DFT results

compound & symmetry & system & method & remark & result & experiment \\
\hline
3R-AgGaO₂ & - & - & r2SCAN & - & bulk elastic modulus 160 GPa & bulk modulus 169 GPa (3-layer polytype, powder, synchrotron XRD to 9.7 GPa) \\
CaBi₂O₄ & Pbam, orthorhombic & - & r2SCAN+rVV10 & - & density 6.73 g/cm3; E_compound − E_competing phases 47 meV per atom; atomisation energy per atom 4.55 eV atom⁻¹ & - \\
Co3Se4 & C2/m & - & LDA & - & bulk elastic modulus 130 GPa & - \\
ScZrCN & R3m & - & r2SCAN & - & V/N 12.4 Å³/atom & - \\
TmTa₄B₁₀ & Cmmm, orthorhombic & - & r2SCAN with the coupling to phonons & - & linear specific heat coefficient at the r2SCAN level 11.91 mJ/(mol K²) & - \\
CaInF₃ & R3m, rhombohedral & - & r2SCAN & - & V/N 17.6 Å³/atom & - \\
ZrTe₂ & R-3m, rhombohedral & - & r2SCAN+D4 & - & spectral width of the transparent region above the lowest plasmon frequency 0.25 eV; light transmittance τv of a layer of thickness 10 nm under daylight illumination 64 %; spectral width of the hyperbolic region 0.07 eV; C* value in CIELAB colour space 23; L* 62; a* (redness/greenness) 19 & - \\
SbAs9Cl26 & P1 & gap: HSE06, wavelength: 589, thickness: 500 & an independent-particle absorption spectrum (r2SCAN, shifted to HSE06's gap) & - & theoretical blueshift of the optical absorption onset from the electronic band gap 0.00 eV; real part of the complex refractive index at 589 nm 2.18; refractive-index anisotropy at 589 nm 0.619 & - \\
LiPtSe & F-43m, cubic & (210) surface & r2SCAN+rVV10 & perhaps lowered by a distortion & surface formation energy 0.15 J/m2 & - \\
c-BAs & - & - & HSE06 & - & theoretical Eg (direct) 4.11 eV; theoretical energy gap including spin-orbit interaction 1.76 eV & smallest direct gap 4.12 eV (298 K, ellipsometry), band gap 1.81 eV (cubic) \\
Lu2SnS5 & Pmmn & - & r2SCAN & - & net magnetization 0.00 μ_B/atom & - \\
Mo₂Si₃As₃SeS₃ & P-6, hexagonal & - & HSE06 & - & theoretical Eg (direct) 1.71 eV & - \\
KGa3SnP4 & P3m1 & - & r2SCAN+rVV10 & - & V/N 22.8 Å³/atom & - \\
CaGa₂N₂ & R-3m, rhombohedral & temperature: 300 & r2SCAN & - & lattice thermal conductivity along the c axis at 300 K (BTE, r2SCAN) 20.67 W/mK & - \\
Li₂Zr₂Rh₂TlBi & I-42d, tetragonal & - & r2SCAN & - & theoretical Eg (direct) 1.36 eV; theoretical energy gap including spin-orbit interaction 1.23 eV & - \\
ZnInNS & R3m & - & r2SCAN+rVV10 & - & shear modulus 42 GPa; Young's modulus 112 GPa & - \\